| Formula | Symmetry | Case | Functional | Mean atomic volume [Å³ per atom] | measured |
|---|---|---|---|---|---|
| AuBa2Pd3Y2 | Pmm2 | - | r2SCAN | 27.5 | - |
| Al5PtTi | P4/mmm | - | r2SCAN | 16.3 | - |
| DyNiSi | Pnma | - | r2SCAN | 16.8 | - |
| GeI3Na | R3c | - | r2SCAN+rVV10 | 36.3 | - |
| BS3Y | Pna2_1 | - | r2SCAN+rVV10 | 18.9 | - |
| Pt6In2Ga2B | R-3m | - | r2SCAN | 17.5 | - |
| Ca2Ir | Fm-3m | - | PBE | 27.2 | - |
| VIrGe | Pnma | - | r2SCAN | 14.9 | - |
| SbThZr3 | I4/mmm | non-spin-polarized | r2SCAN+rVV10 | 25.6 | - |
| CsGa6Y2 | P6/mmm | - | PBE | 25.2 | - |
| Bi3La2Th | Immm | - | r2SCAN+rVV10 | 35.3 | - |
| CrO4Sr | I4_1/amd | - | r2SCAN+rVV10 | 15.2 | CrO4Sr (P21/c): volume = 14.26 Å³/atom (diffraction) |
| Ag3S4Sb | Pmn2_1 | - | r2SCAN | 24.2 | - |
| AlGaS3 | R-3m | - | HSE06+D3 | 19.2 | - |
| Pt5Si | I4/mcm | - | r2SCAN | 14.9 | - |
| Ca3PbPd2Sr2 | I-42m | - | r2SCAN | 30.6 | - |
| CMo2 | Pbcn | - | r2SCAN | 12.4 | - |
| rock salt SeY | Fm-3m | - | r2SCAN+rVV10 | 23.6 | volume = 23.76 Å³/atom (diffraction) |
| La2Mg3Ag | P4332 | - | r2SCAN | 26.4 | - |
| LaNbO4 | I4_1/amd | - | r2SCAN | 16.5 | LaNbO4 (C2/c): volume = 13.95 Å³/atom (diffraction) |
| KN2Ta | P4/nmm | - | r2SCAN+rVV10 | 16.7 | - |
| CaGeRh | Pnma | - | PBEsol | 18.5 | - |
| Ga3Rh | Cmcm | - | r2SCAN | 15.6 | Ga3Rh (Cmc21): volume = 15.56 Å³/atom (diffraction) |
| rhombohedral I3Sb | - | - | r2SCAN+D4 | 42.2 | volume = 42.20 Å³/atom (diffraction) |